Calculations on a (11-20) slab of TaTi2O6 in P-31m (film thickness 7.4 Å) with HSE06 yield a total magnetic moment per atom of 0.11 μ_B/atom.
Calculations on MnNi6In in P4/mmm with r2SCAN yield a total magnetic moment per atom of 0.81 μ_B/atom.
With HSE06, we obtain for a (110) slab of Mg2Sc3Ni2 in Cmmm (film thickness 7.2 Å) a total magnetic moment per atom of 0.08 μ_B/atom.
With HSE06, we obtain for a (100) slab of trirutile Ta2VO6 (film thickness 7.1 Å) (remark: not the ground state) a total magnetic moment per atom of 0.26 μ_B/atom.
Calculations on a freestanding sheet of Cr2Te2BrI in Pmm2 (2 ML) with rVV10 yield a total magnetic moment per atom of 1.01 μ_B/atom.
With LDA, we obtain for a (110)-cut slab of PdNi4 (slab thickness ca. 9 Å, Miller indices {100} referred to the underlying cubic lattice) a total magnetic moment per atom of 0.61 μ_B/atom.
With HSE06, we obtain for a (101) slab of Fe3Co2Pd in P4/mmm (film thickness 10.4 Å) a total magnetic moment per atom of 2.30 μ_B/atom.
Calculations on a (10-10) slab of Li3CeBi2 in P-3m1 (film thickness 12.1 Å) with PBEsol+SOC yield a total magnetic moment per atom of 0.17 μ_B/atom.
Calculations on a freestanding sheet of MnBr2 in P63mc (1 monolayer) with PBEsol+SOC yield a total magnetic moment per atom of 1.67 μ_B/atom.
With SOGGA, we obtain for a (11-20) film of BaSrCuGe (about 9 Å thick (on the ordered crystal's own axes), with Li for the outermost Ba) (remark: doubtful) a total magnetic moment per atom of 0.04 μ_B/atom.
Calculations on K2MnCl4Br2 in I4/mmm with LDA yield a total magnetic moment per atom of 0.33 μ_B/atom.
With HISS, we obtain for a (100) slab of Ba2CrO3F in P4/nmm (film thickness 5.9 Å) a total magnetic moment per atom of 0.43 μ_B/atom.
With r2SCAN, we obtain for Co3CuO in Pm-3m a total magnetic moment per atom of 0.85 μ_B/atom.
With vdW-DF-C09, we obtain for a freestanding sheet of CrSb3S8 in R-3m (1 monolayer) a total magnetic moment per atom of 0.09 μ_B/atom.
With rVV10+SOC, we obtain for MnGaGe in I4/mmm a total magnetic moment per atom of 0.53 μ_B/atom. In the lab, MnGaGe (P4/nmm) shows a net moment of 0.553 μB/atom (at 4.2 K, from the saturation magnetisation).
Calculations on MnPt3O8 in R-3m with HSE06 (remark: not the ground state) yield a total magnetic moment per atom of 0.25 μ_B/atom.